zinc-blende boron nitride; r2SCAN meta-GGA; isotropic shear modulus: 402 GPa; isotropic Young's modulus: 897 GPa; isotropic Poisson's ratio: 0.115; elastic constant C11: 822 GPa; elastic constant C12: 172 GPa; elastic constant C13: 172 GPa; vs measured: shear modulus 405 GPa (cubic, polycrystal, 298 K, binderless sintered, grain size 2-12 um), Young's modulus 850 GPa (cubic, polycrystal, bulk, 100 nm indent depth, nanoindentation), Poisson's ratio 0.15 (cubic), C11 820 GPa (cubic (c-BN)), C12 190 GPa